Simulation summary

| Formula | Space group | System | experimental value | Functional | Remark | Result |
|---|---|---|---|---|---|---|
| Nb2Mo3 | R-3m | (0001) surface, 9.2 Å film | - | rMS-RPBEl | - | work function Φ 3.73 eV |
| Ba8La | I4/mmm | (100) surface, 12.6 Å film | - | r2SCAN | - | work function Φ 2.35 eV |
| cesium lead bromide (Cs2PbBr4) | C2/m | (100) surface plane, 18.7 Å thin film | - | r2SCAN | - | surface formation energy 0.15 J/m² |
| K2PbSeTe | P21/m | - | - | HSEsol | - | calculated minimum direct band gap 1.801 eV |
| copper mercury indium sulfide (Cu2HgIn2S5) | P1 | Zn_In center (site 1 of 2), 1/8 substitution | - | PET-MAD-S 1.6 (machine-learned potential) | - | substitution energy -0.14 eV |
| yttrium bismuth niobium oxide (YBiNb2O8) | I-4 | - | - | PBEsol | - | mh* (harmonic average over directions) 1.594 m_0; BiNbO4–YNbO4 mixing energy (I41/a endmembers as reference) 4.546 meV/atom |
| Al2BiSbO8 | Cmmm | (100) surface plane, 9.6 Å thin film | - | TASK | - | work function Φ 6.96 eV |
| TiAu4Zn3 intermetallic | P4/mmm | Cu_Au center, 1/16 substitution | - | optB88-vdW | - | near-Fermi-level density of states (DOS, window half-width ≈ 0.4 eV) 0.506 states/eV per atom |
| ZrPd6Bi intermetallic | P4/mmm | neutral Pd_Bi center, 32-atom host supercell | - | HSE06 | - | near-Fermi-level density of states (DOS, window half-width ≈ 0.4 eV) 0.270 states/eV per atom |
| Y4Ag2ZnAl intermetallic | R-3m | (10-10) surface plane, 4.4 Å thin film | - | PET-OMat-S (machine-learned potential) | - | surface formation energy 1.03 J/m² |
| Y3GeTe2 | Immm | neutral Y vacancy (site 2 of 2), 30-atom cell, from the pure elements | - | SOGGA | doubtful: it includes the strain energy of another functional's geometry | E_f 3.08 eV |
| Ti2NiAl3 intermetallic | - | (10-10)-oriented film, roughly 9 angstroms thick, using the ordered phase's crystallographic axes, outermost aluminum atoms replaced by platinum | - | PBEsol | - | work function Φ 4.27 eV |
| hedyphane (Ca2Pb3As3O12Cl) | - | - | volume = 15.23 Å³/atom (diffraction) | HSE06 | - | mean atomic volume 15.5 A^3/atom |
| Pt5Cu | C2/m | (110) surface, 5.3 Å film | - | r2SCAN | - | work function Φ 5.52 eV |
| SrFeO2Cl | C2/m | - | - | HSE12s | not the ground state | calculated band gap 3.75 eV |
| Ir5Pt intermetallic | P4/mmm | - | - | HSE06 | doubtful: it includes the strain energy of another functional's geometry | ΔEf 0.03 eV atom⁻¹ |
| ordered CrW0.5Mo0.5N2 | P3m1 | F_N center (site 3 of 8), dopant: F, 4.17% | - | r2SCAN | - | near-Fermi-level density of states (DOS, window half-width ≈ 0.4 eV) 0.571 states/eV per atom |
| MgPb6S7 | C2/m | (100) surface, 12.9 Å film | - | HSE06 | - | calculated band gap 1.88 eV |
| Zn3Se2Te | P3m1 | - | - | r2SCAN | - | calculated maximum gap around the Fermi energy 1.040 eV; calculated gap between the highest occupied and lowest unoccupied levels 1.040 eV |
| Co8Ga intermetallic | I4/mmm | (001) surface plane, 7.0 Å thin film | - | SOGGA | - | net magnetic moment μ 1.42 μ_B/atom |
| Ca3Mg2In3 intermetallic | Immm | (010) surface plane, 9.8 Å thin film | - | PBEsol | - | near-Fermi-level density of states (DOS, window half-width ≈ 0.2 eV) 0.551 states/eV per atom |
| YMnSiN | - | (100)-oriented film, roughly 7 angstroms thick, using the ordered phase's crystallographic axes, outermost manganese atoms replaced by nickel | - | r2SCAN | doubtful | work function Φ 3.33 eV |
| strontium scandium ruthenium oxide (Sr2ScRuO6) | R-3 | neutral V_Sr center, 30-atom host supercell | - | HSE06 | not the ground state | calculated maximum gap around the Fermi energy 0.504 eV; calculated gap between the highest occupied and lowest unoccupied levels 0.000 eV; total spin magnetic moment of the cell 7 μB; highest spin magnetic moment among all atomic sites 1.786 μB |
| SO3 | P21/c | Br substituting for O (site 1 of 3), 1 in 24 | - | LDA | doubtful: it includes the strain energy of another functional's geometry | substitution energy 2.97 eV |
| Hf3Ti2C2N3 | Imm2 | neutral C vacancy (next to 2 Hf and 4 Ti), 50-atom cell, from the pure elements | - | optB88-vdW | doubtful: it includes the strain energy of another functional's geometry | E_f 1.39 eV |
| SrAuBi intermetallic | P6_3/mmc | As_Bi center, 1/8 substitution | - | PBEsol | - | substitution energy -0.45 eV |
| TaPtCuZn intermetallic | F-43m | Mn_Pt center, 1/8 substitution | - | BEEF-vdW | doubtful: it includes the strain energy of another functional's geometry | substitution energy 1.66 eV |
| barium ruthenium zinc nitride (Ba2RuZnN) | P4/mmm | F_N center, 1/6 substitution | - | r2SCAN | - | lattice parameter along the a axis 5.730 Å; cell parameter along the c axis 3.873 Å; ⟨dNN⟩ (dopant site, 2-fold coordination) 2.215 Å; volumetric strain based on volume per atom 1.073 % |
| chalcopyrite-type ZGP | - | W_Ge center, 1/10 substitution | - | PBEsol | - | calculated gap between the highest occupied and lowest unoccupied levels 0.147 eV |
| InSb | P42/mnm | (101) surface, 12.0 Å film | InSb (zincblende, F-43m): electron affinity = 4.69 eV (300 K) | r2SCAN | - | EA 4.05 eV |
| LaSeCl | Pnma | (100) surface plane, 18.8 Å thin film | - | HSE06 | - | avg. NN distance rNN 2.969 Å; film thickness t from the outermost nuclear positions 17.98 Å; minimum interatomic distance 2.846 Å |
| Ga3AlBAs5 | Imm2 | - | - | PBEsol | - | conduction-band effective mass 0.09 m_0 |